{"compound": "HfPd6Cd", "space_group": "P4/mmm", "method": "HISS", "calculated energy gap [eV]": 0.0}
{"compound": "ZrTiSi2O8", "space_group": "Immm", "method": "GW (G₀W₀@PBE)", "calculated energy gap [eV]": 3.1}
{"compound": "CaTlInCl4", "space_group": "Cm, no. 8", "method": "r2SCAN+rVV10+SOC", "remark": "doubtful", "average electron effective mass [m0]": 0.57}
{"compound": "NbTiMo4", "space_group": "Cmmm, no. 65", "method": "r²SCAN", "remark": "without LO-TO splitting", "top zone-centre optical mode [cm⁻¹]": 266}
{"compound": "CaSn2Pb2S5", "space_group": "Imm2, no. 44", "method": "HSE", "average distance between Sn and its 6 nearest neighbours [Å]": 2.936}
{"compound": "ZnAlBiTe", "space_group": "Cm", "method": "r²SCAN", "cell volume per atom [Å^3/atom]": 30}
{"compound": "MoCo5RhGa", "space_group": "Pmmm, no. 47", "method": "GGA-PBEsol", "bulk modulus [GPa]": 259}
{"compound": "ordered Sr0.5Ca0.5HfN2", "space_group": "P4mm, no. 99", "method": "r2SCAN+D3(BJ)", "remark": "without LO-TO splitting", "top zone-centre optical mode [cm⁻¹]": 763}
{"compound": "PdTeSe", "space_group": "P3m1, no. 156", "method": "r²SCAN", "unit cell dimension a [Å]": 3.924, "lattice parameter c [Å]": 5.064, "ρ_calc [g/cm^3]": 7.696, "nearest-neighbor distance averaged over all atoms [Å]": 2.618}
{"compound": "Sr5N2S2", "space_group": "C2/m, no. 12", "method": "r²SCAN", "average distance between Sr and its 3 nearest neighbours [Å]": 2.724}
{"compound": "NiAs-type BaO", "method": "PET-OMAD-S (machine-learned potential)", "Hill-averaged shear modulus GH [GPa]": 28.13, "polycrystalline Young's modulus (Hill) [GPa]": 74.57, "C11 [GPa]": 108.8, "C12 [GPa]": 68.07, "C13 [GPa]": 30.83, "C33 [GPa]": 165.1, "experiment": "BaO (Fm-3m): shear modulus 36 GPa (298 K)"}
{"compound": "ordered Cd0.4Hg0.2Zn0.4Se", "space_group": "R3m, no. 160", "method": "GGA-PBEsol", "enthalpy of formation [eV/atom]": -0.5}
{"compound": "Hg4MnSe2Te3", "space_group": "Imm2, no. 44", "method": "r2SCAN+rVV10", "remark": "not the ground state", "DOS near EF (about ±0.2 eV) [states/eV per atom]": 0.044, "degree of spin polarisation around EF [%]": 77.40, "max. atomic spin moment ms [μ_B]": 4.522}
{"compound": "ordered In0.75Al0.25Sb0.25As0.75", "space_group": "Amm2, no. 38", "method": "LDA", "cell volume per atom [Å^3/atom]": 28}
{"compound": "TiMn2Ga", "space_group": "Fm-3m, no. 225", "system": "+1.2% equibiaxial strain in (001)", "method": "r2SCAN+rVV10", "remark": "doubtful", "magnetic moment [μ_B/atom]": 1.2}
{"compound": "anatase TiO2", "space_group": "I41/amd", "system": "+0.8% biaxial strain in the (001) plane", "method": "Buckingham (force field)", "cell volume per atom [Å^3/atom]": 11, "experiment": "unstrained TiO2 (I41/amd): volume 11.35 Å³/atom (298 K, diffraction)"}
{"compound": "ZrGeO4", "space_group": "Cmmm", "system": "-2.25% uniaxial strain along [100]", "method": "r²SCAN", "calculated energy gap [eV]": 2.0}
{"compound": "Sc3TiGa2Co6", "space_group": "Immm, no. 71", "method": "r²SCAN", "remark": "doubtful: the cells may be in different spin or electronic states, so their differences needn't come from the stated change", "cell volume per atom [Å^3/atom]": 13}
{"compound": "NiAu3", "space_group": "P4/mmm, no. 123", "method": "HSEsol", "remark": "doubtful", "mean carrier speed at the Fermi energy [10⁵ m/s]": 8.193}
{"compound": "Sr5CaAs4P2", "space_group": "Amm2, no. 38", "method": "HSE", "average electron effective mass [m0]": 0.21}
{"compound": "Be2Zn3Se4Te", "space_group": "R3m, no. 160", "method": "vdW-DF-cx", "calculated direct gap Eg,dir [eV]": 1.498}
{"compound": "Nb4Mo", "space_group": "I4/m", "system": "+0.5% biaxial strain in the (001) plane", "method": "GGA-PBEsol", "lowest optical phonon frequency at Γ (imaginary shown as negative) [cm⁻¹]": 166.7}
{"compound": "NbAl", "space_group": "P21/m, no. 11", "system": "cell parameters taken from VAl", "method": "GGA-PBEsol", "DOS near EF (about ±0.2 eV) [states/eV per atom]": 0.592, "mean carrier speed at the Fermi energy [10⁵ m/s]": 3.994, "polarization-averaged intraband plasma energy [eV]": 5.229, "ρ × λ (directional average) [10⁻¹⁶ Ω m²]": 9.297}
{"compound": "Ta3Si4", "space_group": "I4/mmm, no. 139", "method": "r²SCAN", "ab-plane electron-phonon resistivity at 300 K [μΩ·cm]": 11.23, "c-axis ρe-ph at 300 K [μΩ·cm]": 61.63, "electron-phonon interaction constant lambda": 0.379, "electron mean free path (EMFP) at 300 K [nm]": 8.077}